Calculated properties

| Formula | Space group | System | measured | Method | Remark | Result |
|---|---|---|---|---|---|---|
| monoclinic Li4Mg3HgHf2O10 | No. 5 | - | - | hybrid DFT (HSE06) | - | calculated energy band gap 4.1 eV |
| monoclinic PtAu2O5 | No. 11 | - | - | DFT (r2SCAN) | the magnetic order is undecided | max. atomic moment 0.07 Bohr magnetons; magnetisation μ0M 0.00 T; Fermi-level spin polarization magnitude 78 %; min(E_non-FM) − EFM 2 meV per magnetic atom |
| Cr3TeSe2 | R-3m | - | - | r2SCAN+rVV10 | - | volume per atom 20 Å³/atom |
| orthorhombic LiCuMg5NiO8 | No. 71 | double counting: fixed, bands: r2scan, kelvin: 600 | - | r2SCAN+DMFT at 600 K with a fixed double counting, paramagnetic | - | DMFT gap in the paramagnetic phase 0.0 eV; largest dynamically screened local magnetic moment along a single axis in the paramagnetic phase (DMFT) 1.82 Bohr magnetons; maximum root-mean-square z component of the instantaneous local moment in DMFT 1.87 Bohr magnetons |
| orthorhombic Cr2W2O9 | No. 59 | - | - | DFT (r2SCAN) | - | net spin moment 0.0 Bohr magnetons per atom |
| beta-Cu2As2O7 | - | - | Cu2As2O7 (C2/c): volume = 12.40 Å³/atom (293 K, diffraction) | r2SCAN+U | - | volume per atom 12 Å³/atom |
| tetragonal Mn2IrPd | No. 123 | - | - | DFT (r2SCAN) | - | max. atomic moment 3.83 Bohr magnetons; magnetisation μ0M 0.06 T; Fermi-level spin polarization magnitude 2 %; min(E_non-FM) − EFM -232 meV per magnetic atom |
| monoclinic LuVBi2 | No. 12 | - | - | r2SCAN+rVV10 | - | net spin moment 0.0 Bohr magnetons per atom |